Calculated properties

Within PET-OMat-S (machine-learned potential), Rb$_2$ZrI$_6$ (Fm$\bar{3}$m, cubic) is found to have a volume per atom of 46.4 Å^3/atom.
Within HSE06 hybrid DFT, rutile GeO$_2$ (P4$_2$/mnm, tetragonal) is found to have a volume per atom of 9.3 Å^3/atom. In the lab, it shows a volume of 9.20 Å³/atom (diffraction).
Within SevenNet-0 (machine-learned potential), LaScAl4 (F-43m) (1 + 1 superlattice) is found to have a volume per atom of 20.5 Å^3/atom.
Within SevenNet-l3i5 (machine-learned potential), cubic antiperovskite Ba$_3$SnO is found to have a volume per atom of 33.7 Å^3/atom. In the lab, Ba3SnO (Pm-3m) shows a volume of 32.34 Å³/atom (diffraction).
BaAt$_2$ (P$\bar{3}$m1, trigonal) was studied in PET-MAD-S 1.6+D3(BJ) (machine-learned potential), where its volume per atom equals 56.3 Å^3/atom.
Within r2SCAN meta-GGA, Zr$_3$Pt$_2$Ni (P2$_1$/m, monoclinic) is found to have a volume per atom of 18.3 Å^3/atom.
Pd$_2$AuZn (P4/mmm, tetragonal) was studied in r2SCAN meta-GGA, where its volume per atom equals 15.2 Å^3/atom.
Within rVV10, TaTe$_2$ (P$\bar{6}$m2, hexagonal) is found to have a volume per atom of 28.0 Å^3/atom. Experiment gives TaTe2 (C2/m) a volume of 26.32 Å³/atom (diffraction).
Within MACE-MPA-0 (machine-learned potential), Y$_5$B (R$\bar{3}$m, rhombohedral) is found to have a volume per atom of 28.7 Å^3/atom.
Within DFT (PBEsol), PbSnSe$_2$ (R3m, rhombohedral) is found to have a volume per atom of 27.9 Å^3/atom.
Within DFT (PBEsol), Hf$_4$C$_2$TeSe (R3m, rhombohedral) (2 + 2 superlattice) is found to have a volume per atom of 16.2 Å^3/atom.
ScInTe$_2$ (P$\bar{6}$m2, hexagonal) (2 + 2 superlattice) was studied in optPBE-vdW, where its volume per atom equals 32.7 Å^3/atom.